First-principles data

DFT-r2SCAN run on Ti3In2 (R-3m) (remark: doubtful) finished: volume = 18.9 Å³/atom
DFT (LDA) run on ordered Ga0.5Al0.5P (R3m) finished: volume = 20.0 Å³/atom
SevenNet-l3i5 (machine-learned potential) run on Au3InSb2 (I4/mmm) finished: volume = 24.2 Å³/atom
MEAM (force field) run on AlN (P42/mnm), at 3 GPa (remark: doubtful: it relaxed to a cell whose proportions differ from the given one's by over 8%) finished: volume = 10.7 Å³/atom; vs experiment: AlN (P63mc) at ambient pressure: volume = 10.43 Å³/atom (diffraction)
DFT-r2SCAN run on TaNbGaB (Cm) finished: volume = 15.0 Å³/atom
SevenNet-0 (machine-learned potential) run on chalcopyrite ZnGeAs2, -2% [100] uniaxial strain finished: volume = 23.5 Å³/atom; vs experiment: unstrained ZnGeAs2 (I-42d): volume = 22.40 Å³/atom (diffraction)
optB88-vdW run on Mn2FeSn (F-43m) finished: volume = 14.1 Å³/atom
DFT-PBEsol run on MgScPtZn (F-43m) finished: volume = 16.7 Å³/atom